First-principles data

[r2SCAN] CaBaAsBr in #166: wavenumber of the lowest-lying optical phonon at the Brillouin zone centre (negative if imaginary) = 46.29 cm⁻¹, mean phonon thermal conductivity κph at a temperature of 300 K = 0.898 W m⁻¹ K⁻¹, κL perpendicular to c at 300 K = 0.941 W m⁻¹ K⁻¹, κL along the c axis at 300 K = 0.814 W m⁻¹ K⁻¹, mean phonon thermal conductivity κph at 300 K, excluding phonon-isotope scattering = 0.900 W m⁻¹ K⁻¹
[HSE06] BiLaNa2Se4 in #10: computed band gap = 2.14 eV
[SG4] NbSiAs in #129, -2% (110) biaxial strain: mean atomic volume = 15.2 Å3/atom; vs observed: unstrained NbSiAs (P4/nmm): volume 16.04 Å³/atom (diffraction)
[PBEsol] AlSc2Y2N5 in #160, +1% axial strain in the [1-100] direction: E_strain = 1.045 meV/atom, uniaxial stress σ (positive in tension) = 2.802 GPa
[HSE06] γ-MoC in P-6m2, -2% biaxial strain in the (0001) plane: mean atomic volume = 9.8 Å3/atom
[r2SCAN] Bi3SbS3Te3 in #6: average electron effective mass = 0.20 mₑ
[SG4] ordered In0.75Ga0.25P0.5Sb0.5 in #160, (0001) plane strained biaxially by +3.6%, remaining dimensions unchanged: density of states within about 0.2 eV of the Fermi energy = 0.045 states/eV per atom, E_strain = 27.18 meV/atom, half-trace of the in-plane stress tensor (compression negative) = 3.989 GPa
[MS1] GaNiV4C2 in #187: E_f = -0.42 eV per atom
[mBEEF] AlCuNiTa in #216, lattice parameters set to TaIrCuAl values: density of states within about 0.2 eV of the Fermi energy = 0.463 states/eV per atom, ⟨vF⟩ = 4.538 10⁵ m/s, highest spin moment of any atom = 0.000 μB
[LDA] MnTa in #221: mean atomic volume = 13.5 Å3/atom
[HSE06] Ca4PBr5 in C2/m: computed band gap = 3.00 eV
[r2SCAN+rVV10] ordered Cd0.4Mg0.6S0.4Te0.6 in #160: average electron effective mass = 0.24 mₑ
[PBEsol+DMFT] RhIr2Fe in #119, P = 4 GPa: highest long-lived on-site d-electron moment in the paramagnetic (PM) phase = 1.804 μB, maximum equal-time d-shell moment = 2.417 μB, quasiparticle mass enhancement = 2.550
[r2SCAN] Ni2Y2Si in #71, lattice parameters set to Sc2Ni2Si values: density of states within about 0.2 eV of the Fermi energy = 0.529 states/eV per atom, orientationally averaged unscreened plasma frequency = 3.929 eV, (ρλ)_avg over directions = 15.09 10⁻¹⁶ Ω m²
[PBEsol] InAlP2 in Pmmn: density of states within about 0.2 eV of the Fermi energy = 0.456 states/eV per atom
[PBEsol] ZnMg3Hg2S6 in #8: polycrystalline transverse sound velocity = 2.010 km/s, θD from the mean sound velocity = 237.6 K, directionally averaged hole effective mass (harmonic mean) = 0.363 mₑ